First-principles data

* BaSnF4 in P4/nmm, sheet, 2 layers: SCAN theoretical bandgap 3.78 eV
* ZrSnTe<sub>4</sub> in P-3m1, trigonal: DFT (LDA) electronic DOS in a window of about ±0.4 eV centered on the Fermi energy 0.386 states/eV per atom
* CsCl-type LiAg: DFT-PBE electronic DOS in a window of about ±0.2 eV centered on the Fermi energy 0.291 states/eV per atom, mean Fermi speed 8.930 10⁵ m/s
* In<sub>3</sub>GaTe<sub>2</sub>Se<sub>2</sub> in P3m1, trigonal, P substitutional on Se (P<sub>Se</sub>) (next to 3 Ga), 1 out of 8: PBEsol+D3 (remark: doubtful) total magnetic moment per cell 0.119 μ_B, max. atomic spin moment m<sub>s</sub> 0.025 μ_B
* Ga<sub>2</sub>AlAs<sub>2</sub>Sb in Imm2, orthorhombic, neutral missing Ga atom (V<sub>Ga</sub>) (next to 4 As), 30-atom supercell, referenced to the pure elements: PET-OMat-S (machine-learned potential) E<sub>form</sub> 2.88 eV
* TiSnSe<sub>4</sub> in P3m1, trigonal: PBE+D3(BJ) unit-cell parameter a 3.678 Å, c 12.06 Å
* D019 Ni<sub>3</sub>Sn: DFT-PBEsol unit-cell parameter a 5.230 Å, c 4.195 Å; vs measured: a = 5.293, c = 4.244 Å (D0_19)
* In5P2As3 in R3m, (11-20) surface, 8.6 Å film: PBE+D3(BJ) electron affinity (EA) 3.85 eV
* Ga<sub>2</sub>NP(11-20) slab in P3m1, trigonal, slab thickness = 3.6 Å: optB88-vdW E<sub>vac</sub> − E<sub>VBM</sub> 5.66 eV
* Sr<sub>3</sub>CdIrO<sub>6</sub> in R-3c, rhombohedral, Ga substitutional on Ir (Ga<sub>Ir</sub>), 1 out of 4: DFT-r2SCAN (remark: doubtful: it includes the strain energy of another functional's geometry) substitution energy -2.81 eV
* CuPt-ordered InGaAs2 in R3m, (11-20) surface, 6.2 Å film: DFT-HSE06 theoretical direct gap E<sub>g</sub>,dir 1.260 eV; vs measured: bulk Ga0.5In0.5As (alloy, F-43m): band gap 0.81 eV
* SrCaAl<sub>2</sub>O<sub>6</sub> in P4/mmm, tetragonal, neutral missing O atom (V<sub>O</sub>) (site 1 of 2), simulation box of 30 atoms: DFT-PBE (remark: doubtful) electronic DOS in a window of about ±0.4 eV centered on the Fermi energy 0.481 states/eV per atom
* InAl<sub>2</sub>Sb<sub>3</sub>(11-20) slab in P3m1, trigonal, slab thickness = 8.8 Å: DFT-PBE (remark: doubtful: it includes the strain energy of another functional's geometry) surface energy σ 0.42 J/m^2
* ordered SnS<sub>1.75</sub>Se<sub>0.25</sub> in R3m, rhombohedral, Cl substitutional on S (Cl<sub>S</sub>) (site 2 of 3), 1 out of 14: DFT (LDA) theoretical max. energy gap near E<sub>F</sub> 0.701 eV, theoretical E<sub>gap</sub> (HOMO-LUMO) 0.000 eV
* RuCoAl<sub>2</sub>(1 1 0) slab in P4/mmm, tetragonal, slab thickness = 8.2 Å: DFT-r2SCAN (remark: doubtful: it includes the strain energy of another functional's geometry) surface energy σ 2.46 J/m^2
* WC-type NbN(11-20) slab in P-6m2, hexagonal, slab thickness = 5.9 Å: DFT (LDA) vacuum work function 4.29 eV; vs measured: NbN (phase not stated): work function 3.92 eV
* InGaS2 in R3m, sheet, 4 layers: SevenNet-0+D3(BJ) (machine-learned potential) cleavage energy E<sub>cl</sub> 0.29 J/m^2
* GaAl<sub>2</sub>As<sub>2</sub>P(0 1 0) slab in Cm, monoclinic, slab thickness = 10.0 Å: DFT-PBE electron affinity (EA) 4.41 eV
* Ga<sub>3</sub>AsSb<sub>2</sub> in P3m1, trigonal: DFT-r2SCAN (remark: doubtful) electronic DOS in a window of about ±0.4 eV centered on the Fermi energy 0.026 states/eV per atom
* tetragonal γ-LiAlO<sub>2</sub>(0 0 1) slab, slab thickness = 6.3 Å: WC electron affinity (EA) 2.52 eV
* Ga<sub>2</sub>AlP<sub>2</sub>As(1 0 0) slab in I-4m2, tetragonal, slab thickness = 3.9 Å: DFT-PBEsol theoretical bandgap 1.72 eV
* Al<sub>2</sub>Ga<sub>4</sub>P<sub>2</sub>As<sub>3</sub>Sb in Cm, monoclinic: DFT (LDA) (remark: doubtful: it includes the strain energy of another functional's geometry) mixing energy relative to Ga<sub>6</sub>P<sub>2</sub>As<sub>3</sub>Sb and Al<sub>6</sub>P<sub>2</sub>As<sub>3</sub>Sb in the Cm structure 5.728 meV/atom
* ordered W<sub>0.5</sub>Mo<sub>0.5</sub>Se<sub>2</sub> in Pmmn, orthorhombic, ultrathin sheet, 2 layers thick: PBE+D3(BJ) E<sub>vac</sub> − E<sub>VBM</sub> 5.00 eV
* GaBAs<sub>2</sub> in R3m, rhombohedral, Al substitutional on Ga (Al<sub>Ga</sub>), 1 out of 7: PET-MAD-S 1.6 (machine-learned potential) substitution energy -0.15 eV
* Cd2SSe in Pmn21, (100) surface, 8.4 Å film: MACE-MPA-0 (machine-learned potential) surface energy σ 0.27 J/m^2
* PdPb<sub>4</sub> in Ccce, orthorhombic: SevenNet-0 (machine-learned potential) ω<sub>max</sub>(Γ) of the simulation cell 114.9 cm-1
* ordered Pd<sub>2</sub>Ge<sub>0.5</sub>Si<sub>0.5</sub> in P-6, hexagonal: r²SCAN+rVV10 electronic DOS in a window of about ±0.4 eV centered on the Fermi energy 0.208 states/eV per atom
* ordered Zr<sub>0.5</sub>Ti<sub>0.5</sub>As in P-6m2, hexagonal, Sn substitutional on As (Sn<sub>As</sub>) (next to 6 Zr), 1 out of 16: DFT-PBEsol substitution energy 1.76 eV
* wurtzite ZnO(11-20) slab in P6<sub>3</sub>mc, hexagonal, slab thickness = 6.6 Å: DFT-PBE electron affinity (EA) 4.69 eV; vs measured: electron affinity 4.38 eV ((11-20) face)
* ordered In<sub>0.75</sub>Ga<sub>0.25</sub>Se in Pm, monoclinic: r²SCAN+D3(BJ) (remark: doubtful: it includes the strain energy of another functional's geometry) formation energy -0.65 eV per atom
* SnSSe in Cm, monoclinic, ultrathin sheet, 2 layers thick: LAK (remark: doubtful) electron affinity (EA) 4.98 eV
* RuFe2Ni in P4/mmm: DFT-PBEsol cell volume per atom 11.5 Å3/atom